{"compound": "K₂CuUCl₈", "space_group": "P2/m, no. 10", "method": "r2SCAN+U shifted to the HSE06 gap", "refractive index nb at 589 nm": 0.79, "n at 589 nm along the indicatrix axis 38° from the crystallographic c axis": 1.70, "refractive index at 589 nm in a direction 46° from the a axis": 1.75}
{"compound": "AgMn₄S₈", "space_group": "F-43m, no. 216", "method": "r2SCAN + spin-orbit coupling", "orbital moment μL of Ag for spins parallel to the a axis [Bohr magnetons]": 0.010}
{"compound": "CsGdTeS", "space_group": "P-6m2, no. 187", "method": "r2SCAN+rVV10", "effective mass of holes in the a–b plane [m0]": 0.61}
{"compound": "Y₂VO₄(PO₄)", "space_group": "I-4m2, no. 119", "method": "r2SCAN + spin-orbit coupling", "valence-band spin-splitting energy [meV]": 0.00, "magnitude of the conduction-band spin splitting [meV]": 0.00}
{"compound": "YTe", "space_group": "P4/nmm", "method": "r2SCAN+rVV10", "nearest-neighbour Y–Te distance [Å]": 3.07}
{"compound": "K2BaUSe4", "space_group": "P2/m", "method": "r2SCAN+rVV10", "net magnetic moment μ [μ_B/atom]": 0.25}
{"compound": "Zr₂V₂C₃", "space_group": "C2/m, no. 12", "method": "r2SCAN", "stiffness matrix element C44 [GPa]": 130, "stiffness matrix element C55 [GPa]": 103, "stiffness matrix element C66 [GPa]": 124, "stiffness matrix element C15 [GPa]": -7.2, "stiffness matrix element C25 [GPa]": 10.1, "stiffness matrix element C35 [GPa]": -2.3}
{"compound": "Li₈PuS₆", "space_group": "R-3, no. 148", "method": "r2SCAN", "net magnetic moment μ [μ_B/atom]": 0.27}
{"compound": "SrSb₂Se₄", "space_group": "Cmcm, no. 63", "method": "r2SCAN+rVV10", "mean atoms-in-molecules (AIM) charge on Sr [e]": 1.52, "mean atoms-in-molecules (AIM) charge on Sb [e]": 1.07, "mean atoms-in-molecules (AIM) charge on Se [e]": -0.92}
{"compound": "Na6OsO6", "space_group": "R-3", "method": "r2SCAN", "G [GPa]": 35.4, "Young's modulus E [GPa]": 85.9, "Poisson's ratio σ": 0.21, "D_calc [g/cm3]": 4.26, "bulk modulus [GPa]": 45.9, "universal anisotropic index": 1.5}
{"compound": "HfZr₂N", "space_group": "Cmc2₁, no. 36", "method": "r2SCAN", "volume-normalised absorption cross-section of a small spherical particle in water over 400–700 nm [μm²/μm³]": 16, "volume-normalised absorption cross-section of a small spherical particle in water over 700–1350 nm [μm²/μm³]": 5.0}
{"compound": "Sc₅As₃", "space_group": "P6₃/mcm, no. 193", "method": "r2SCAN", "V/N [Å3/atom]": 19.4}
{"compound": "ordered Cs₀.₃₇₅Rb₀.₆₂₅H", "space_group": "R-3m, no. 166", "method": "r2SCAN + spin-orbit coupling", "valence-band spin-splitting energy [meV]": 0.00, "spin-splitting coefficient αVB [eV Å]": 0.00, "magnitude of the conduction-band spin splitting [meV]": 0.00, "conduction-band spin-splitting coefficient α [eV Å]": 0.00}
{"compound": "LiGaZrCl6", "space_group": "P-31c", "method": "r2SCAN", "r2SCAN-calculated gap in the absence of spin-orbit effects [eV]": 2.32}
{"compound": "SrCeN2", "space_group": "R-3m", "method": "r2SCAN", "zz component of the Sr electric-field-gradient tensor in its principal axis system [×10²¹ V/m²]": -6.22, "EFG asymmetry parameter η at the Sr site": 0.00, "Sr quadrupolar coupling magnitude [MHz]": 45.8, "highest nuclear quadrupole resonance frequency of strontium [MHz]": 7.64, "zz component of the Ce electric-field-gradient tensor in its principal axis system [×10²¹ V/m²]": 17.2, "EFG asymmetry parameter η at the Ce site": 0.00}
{"compound": "LiPdGa", "space_group": "P-3m1, no. 164", "method": "r2SCAN", "intensity reflection coefficient at 450 nm [%]": 50, "intensity reflection coefficient at 550 nm [%]": 60, "intensity reflection coefficient at 633 nm [%]": 75, "intensity reflection coefficient at 650 nm [%]": 75}
{"compound": "NaSi2N3", "space_group": "Cmc21", "method": "r2SCAN shifted to the HSE06 gap", "zero-frequency electronic refractive index": 1.93, "high-frequency relative permittivity": 3.72, "refractive index n (λ = 589 nm)": 1.96, "long-wavelength birefringence": 0.052, "double refraction for 589 nm light": 0.058, "Abbe number": 48}
{"compound": "C₁₀H₆N₄O₄S₂", "space_group": "P2₁/c, no. 14", "method": "HSE06", "calculated band gap [eV]": 2.10}
{"compound": "C₈H₇N₃O", "space_group": "P2₁/c, no. 14", "method": "r2SCAN+rVV10", "average volume of carbon atoms by Bader partitioning [Å³]": 9.9, "average volume of hydrogen atoms by Bader partitioning [Å³]": 5.4, "average volume of oxygen atoms by Bader partitioning [Å³]": 16.5, "average volume of nitrogen atoms by Bader partitioning [Å³]": 14.0}
{"compound": "IrSb₂", "space_group": "P2₁/c, no. 14", "method": "GW (G0W0 from r2SCAN)", "calculated band gap [eV]": 0.81, "measured": "band gap 0.98 eV (polycrystal, from high-temperature transport measurements)"}
{"compound": "Ca₃Pt₈Ag", "space_group": "R3m, no. 160", "method": "r2SCAN", "formation energy [eV/atom]": -0.82}
{"compound": "ordered PbTe₀.₅Se₀.₅", "space_group": "R-3m, no. 166", "method": "r2SCAN+rVV10", "electron density-of-states effective mass [m0]": 0.36, "conduction-band effective DOS at 300 K [cm⁻³]": 5.3e+18, "gap to the next-higher conduction band [eV]": 0.78, "hole effective mass [m0]": 0.15, "valence-band density-of-states effective mass [m0]": 0.39, "valence-band effective DOS at 300 K [cm⁻³]": 6e+18}
{"compound": "BaY₂Se₄", "space_group": "Pnma, no. 62", "method": "r2SCAN+rVV10", "zz component of the Ba electric-field-gradient tensor in its principal axis system [×10²¹ V/m²]": 2.54, "EFG asymmetry parameter η at the Ba site": 0.58, "Ba quadrupolar coupling magnitude [MHz]": 14.5, "highest nuclear quadrupole resonance frequency of barium [MHz]": 7.64}
{"compound": "La6Ni2Ge", "space_group": "Immm", "method": "r2SCAN", "V/N [Å3/atom]": 28.6}
{"compound": "Fr₂MnTe₂", "space_group": "Ibam, no. 72", "method": "HSE06", "calculated lowest direct bandgap [eV]": 2.90, "calculated band-gap energy (incl. SOC) [eV]": 2.58}
{"compound": "LaAgTe2", "space_group": "P2/m", "method": "r2SCAN+rVV10", "stiffness matrix element C11 [GPa]": 61.1, "stiffness matrix element C12 [GPa]": 26.1, "stiffness matrix element C13 [GPa]": 24.2, "stiffness matrix element C22 [GPa]": 71.0, "stiffness matrix element C23 [GPa]": 24.5, "stiffness matrix element C33 [GPa]": 63.7}
{"compound": "Rh2B", "space_group": "Fdd2", "method": "r2SCAN", "intensity reflection coefficient at 450 nm [%]": 50, "intensity reflection coefficient at 550 nm [%]": 59, "intensity reflection coefficient at 633 nm [%]": 62, "intensity reflection coefficient at 650 nm [%]": 63}
{"compound": "La₂Mg₄IrPd", "space_group": "Amm2, no. 38", "method": "r2SCAN", "volume-normalised absorption cross-section of a small spherical particle in water over 400–700 nm [μm²/μm³]": 19, "volume-normalised absorption cross-section of a small spherical particle in water over 700–1350 nm [μm²/μm³]": 5.8}
{"compound": "Pt₂SnSb₃", "space_group": "Pm, no. 6", "method": "r2SCAN", "Pt 5d partial density of states at the Fermi level per eV per Pt atom": 0.082, "Sn 5s partial density of states at the Fermi level per eV per Sn atom": 0.024, "Sn 5p partial density of states at the Fermi level per eV per Sn atom": 0.23, "Sb 5s partial density of states at the Fermi level per eV per Sb atom": 0.021, "Sb 5p partial density of states at the Fermi level per eV per Sb atom": 0.26}
{"compound": "BaIrSnGe", "space_group": "P4/nmm, no. 129", "method": "r2SCAN", "average volume of barium atoms by Bader partitioning [Å³]": 28.8, "average volume of iridium atoms by Bader partitioning [Å³]": 21.7, "average volume of tin atoms by Bader partitioning [Å³]": 35.8, "average volume of germanium atoms by Bader partitioning [Å³]": 21.9}
{"compound": "Ca₈PtAg₂", "space_group": "C2/m, no. 12", "method": "r2SCAN", "Re(ε) at 633 nm": -8.6, "imaginary part of the dielectric constant at a wavelength of 633 nm": 7.8}
{"compound": "Sr₂ZnSbP", "space_group": "P2₁/m, no. 11", "method": "r2SCAN+rVV10", "formation energy [eV/atom]": -1.06}